Calculated properties

r²SCAN gives orthorhombic Ag5Al6 (space group Immm, no. 71) (at 1.5 GPa) a mean atomic volume of 17 A^3/atom.
MACE-MPA-0 (machine-learned potential) gives tetragonal Co5Ir (space group P4/mmm, no. 123) a mean atomic volume of 12 A^3/atom.
r²SCAN gives GaAl4N2P3 (space group I-4m2) a mean atomic volume of 16 A^3/atom.
PBEsol gives orthorhombic Mo2IrPt5 (space group Amm2, no. 38) (-1% biaxial strain in the (001) plane) a mean atomic volume of 15 A^3/atom.
r²SCAN predicts that Mg2RuIn (space group P63/mmc) has a mean atomic volume of 19 A^3/atom.
BEEF-vdW gives hexagonal NbMoSeTe3 (space group P-6m2, no. 187) a mean atomic volume of 26 A^3/atom.
r²SCAN gives SC16 GaAs a mean atomic volume of 21 A^3/atom. Measurements on GaAs (F-43m) find a volume of 22.59 Å³/atom (diffraction).
LDA gives hexagonal Xe (space group P63/mmc, no. 194) a mean atomic volume of 49 A^3/atom.
HSE06 gives tetragonal Pb2Sc2O5 (space group P4/mmm, no. 123) a mean atomic volume of 15 A^3/atom.
HSE06+D3 gives orthorhombic CBrF3 (space group Cmc21, no. 36) a mean atomic volume of 19 A^3/atom. Experiment gives CBrF3 (P21/c) a volume of 17.63 Å³/atom (2 K, diffraction).
HSE06 gives Zr6C (space group P-31m) a mean atomic volume of 21 A^3/atom.
PBEsol predicts that B20 CrSi (-4.5% uniaxial strain along [110]) has a mean atomic volume of 12 A^3/atom. Experimentally, unstrained CrSi (P213) has a volume of 12.33 Å³/atom (diffraction).
PBEsol gives trigonal Ga6P2BiSb3 (space group P3m1, no. 156) a mean atomic volume of 26 A^3/atom.
HSE06 gives Ta3TiO8 (space group I-42m) a mean atomic volume of 10 A^3/atom.
SevenNet-l3i5 (machine-learned potential) predicts that TiMn2Fe5 (space group I4/mmm) (-1.5% biaxial strain in the (001) plane) has a mean atomic volume of 11 A^3/atom.
r²SCAN gives orthorhombic Hf6ZnAl5 (space group Cmmm, no. 65) a mean atomic volume of 18 A^3/atom.